compound & symmetry & case & method & result & observed \\
\hline
CsAg5Te3 & P42/mnm & - & r2SCAN+D4 & V/N 27.3 Å^3/atom & volume 27.51 Å³/atom (diffraction) \\
orthorhombic MnEuO$_{3}$ & Pnma & - & optB86b-vdW & magnetic moment per atom 0.63 μB per atom & - \\
tetragonal TbPO$_{4}$ & - & - & r2SCAN0 & E$_{form}$ -3.39 eV per atom & formation enthalpy -1969 kJ/mol (powder, 298.15 K, oxide-melt solution calorimetry) \\
CuSCN & Pbca & - & r2SCAN0 & V/N 16.6 Å^3/atom & volume 16.53 Å³/atom (diffraction) \\
cubic double perovskite WMgBa$_{2}$O$_{6}$ & - & - & PBE+U & electronic dielectric constant 4.43 & - \\
Ti$_{3}$SiC$_{2}$ MAX phase & - & - & revPBE+D3 & isotropic shear modulus 161 GPa; Young's modulus of a randomly oriented polycrystal 383 GPa; ν$_{iso}$ 0.190; single-crystal elastic constant C11 399 GPa; single-crystal elastic constant C12 93.3 GPa; single-crystal elastic constant C13 118 GPa & shear modulus 139 GPa, Young's modulus 339 GPa (polycrystal), Poisson's ratio 0.2 (polycrystal) \\
tetragonal ThOS & P4/nmm & - & HSE06+D3 & V/N 17.1 Å^3/atom & volume 17.62 Å³/atom (100 K, diffraction) \\
orthorhombic Cu$_{2}$Y & Imma & - & BEEF-vdW & V/N 18.5 Å^3/atom & volume 18.07 Å³/atom (diffraction) \\
stannite ZnCu$_{2}$GeSe$_{4}$ & - & - & OFR2 & V/N 21.3 Å^3/atom & volume 21.73 Å³/atom (diffraction) \\
corundum-type Nb$_{2}$Mg$_{4}$O$_{9}$ & - & - & BLYP & electronic dielectric constant 3.98 & - \\
orthorhombic ZrI$_{3}$ & Pmmn & - & r2SCAN0 & E$_{form}$ -1.24 eV per atom & ZrI3 (phase not stated): formation enthalpy -397.48 kJ/mol (298 K) \\
TlSe-type InTlSe$_{2}$ & - & on the r2SCAN+rVV10 structure & CAM-B3LYP & calculated E$_{g}$^dir 3.48 eV & smallest direct gap 1.36 eV (TlSe type, single crystal, forbidden direct transition fit, optical absorption) \\
rhombohedral perovskite AlLaO$_{3}$ & - & - & PBE & bulk modulus K 180 GPa & bulk modulus 177 GPa (rhombohedral perovskite, XRD) \\
tetragonal ZnSb$_{2}$O$_{6}$ & P4$_{2}$/mnm & - & vdW-DF2 & a 4.827 Å; lattice parameter c 9.625 Å & a = 4.67, c = 9.24 Å (ordoñezite) \\
B1 NaF & - & - & PBE & a 4.701 Å & a = 4.634 Å (fcc, 299 K) \\
Mn2Al3Si3O11(OH)3 & P21/m & - & HSEsol & single-crystal elastic constant C33 296 GPa; single-crystal elastic constant C44 69.6 GPa; single-crystal elastic constant C66 94.6 GPa & - \\